{"formula": "Co₂Ti₂Y", "sg": "I4/mmm", "case": "Ni_Co defect, 1 in 10", "xc": "r²SCAN", "substitution energy [eV]": -0.36}
{"formula": "CdCl2-type Cl₂Co", "case": "two-dimensional (2D) nanosheet, 2 layers", "xc": "r2SCAN+rVV10", "electron affinity [eV]": 5.40}
{"formula": "Ni₂PtSi₄(112̄0) surface", "sg": "R3̄m", "case": "7.3 Å film", "xc": "LDA", "work function [eV]": 5.01}
{"formula": "Ag₇Au₃", "sg": "C2/m", "xc": "GGA-PBEsol", "remark": "doubtful", "density of states within about 0.2 eV of the Fermi level [states/eV per atom]": 0.224}
{"formula": "Au₂BrCs₃(101) surface", "sg": "P4/mmm", "case": "8.0 Å film", "xc": "GGA-PBEsol", "electron affinity [eV]": 1.80}
{"formula": "Ba2ZrFeO6", "sg": "Fm-3m", "case": "Rb substituting for Ba, 1 in 6", "xc": "r²SCAN", "remark": "doubtful: the cells may be in different spin or electronic states, so their differences needn't come from the stated change", "density of states within about 0.4 eV of the Fermi level [states/eV per atom]": 0.256, "spin polarisation near the Fermi level [%]": -87.71, "net spin moment of the cell [μB]": 7, "largest spin moment on one atom [μB]": 2.008}
{"formula": "MgRh2Si", "sg": "Fm-3m", "case": "(110) surface, 6.3 Å film", "xc": "HSE06", "work function [eV]": 4.08}
{"formula": "ScRu2Ga2", "sg": "P4/mbm", "case": "neutral Sc vacancy, 30-atom cell", "xc": "r²SCAN", "density of states within about 0.4 eV of the Fermi level [states/eV per atom]": 0.409}
{"formula": "Hf₃N₂(101̄1) surface", "sg": "R3̄c", "case": "6.8 Å film", "xc": "LDA", "work function [eV]": 2.93}
{"formula": "Pb₃S₃Se₂Sn₂", "sg": "Cm", "case": "Sb_Se defect (next to 6 Pb), 1 in 6", "xc": "HSE06", "remark": "doubtful: the cells may differ in a second way, such as a distortion that only some of them made, so their differences needn't come from the stated change", "computed widest gap near the Fermi level [eV]": 0.405, "computed gap between filled and empty levels [eV]": 0.000}
{"formula": "Al₂Pt₅Y(100) surface", "sg": "I4/mmm", "case": "10.2 Å film", "xc": "optB88-vdW", "work function [eV]": 4.71}
{"formula": "AuInSn", "sg": "P42/mmc", "case": "Ge substituting for Sn, 12.5% Ge", "xc": "v2-sregTM", "density of states within about 0.4 eV of the Fermi level [states/eV per atom]": 0.364}
{"formula": "LiNbCoAl", "sg": "F-43m", "xc": "r²SCAN", "longitudinal speed of sound in a polycrystal [km/s]": 6.988, "transverse speed of sound in a polycrystal [km/s]": 4.137, "elastic Debye temperature [K]": 580.9}
{"formula": "In₃PtSn₂Y₃", "case": "film with its surfaces parallel to the (101̄0) planes, about 13 Å thick (on the ordered crystal's own axes), with Pb for the outermost Sn", "xc": "HSE06", "computed band gap [eV]": 0.00}
{"formula": "rhombohedral Sb", "sg": "R3̄m", "case": "Pd_Sb defect, 1 in 32", "xc": "GGA-PBEsol", "density of states within about 0.4 eV of the Fermi level [states/eV per atom]": 0.374}
{"formula": "Mo₃Se₄Te₄W", "sg": "Cm", "case": "two-dimensional (2D) nanosheet, 2 layers", "xc": "rVV10", "electron effective mass [electron masses]": 0.60}
{"formula": "Hg₅Mn₂", "sg": "P4/mbm", "xc": "r²SCAN", "volume [Å³ per atom]": 21.0, "experimental value": "volume = 20.39 Å³/atom (diffraction)"}
{"formula": "RhSrZn", "sg": "Pnma", "xc": "GGA-PBEsol", "elastic Debye temperature [K]": 249.6}
{"formula": "Pt₃S₂Se₃Te", "sg": "P3m1", "case": "neutral V_Se defect (site 3 of 3), 36-atom cell", "xc": "HSE06+D3(BJ)", "density of states within about 0.4 eV of the Fermi level [states/eV per atom]": 0.185}
{"formula": "SrCaZnAs2", "sg": "Cmc21", "case": "(110) surface, 8.2 Å film", "xc": "r²SCAN", "computed smallest direct gap [eV]": 1.467}
{"formula": "Ag₃Au₁₂Mn", "sg": "P4/mmm", "case": "neutral V_Au defect (site 2 of 5), 32-atom cell", "xc": "r2SCAN+rVV10", "spin polarisation near the Fermi level [%]": -6.62, "net spin moment of the cell [μB]": 9.282, "largest spin moment on one atom [μB]": 4.475}
{"formula": "BeCdMg₄S₃Te₃", "sg": "Cm", "xc": "GGA-PBEsol", "computed band gap [eV]": 1.77}
{"formula": "BaGe₃Sr(001) surface", "sg": "Cmcm", "case": "8.4 Å film", "xc": "r2SCAN+SOC", "work function [eV]": 3.08}
{"formula": "Pt₂Si₂TiZr", "sg": "R3m", "xc": "PET-MAD-S 1.6 (machine-learned potential)", "formation energy [eV per atom]": -1.07}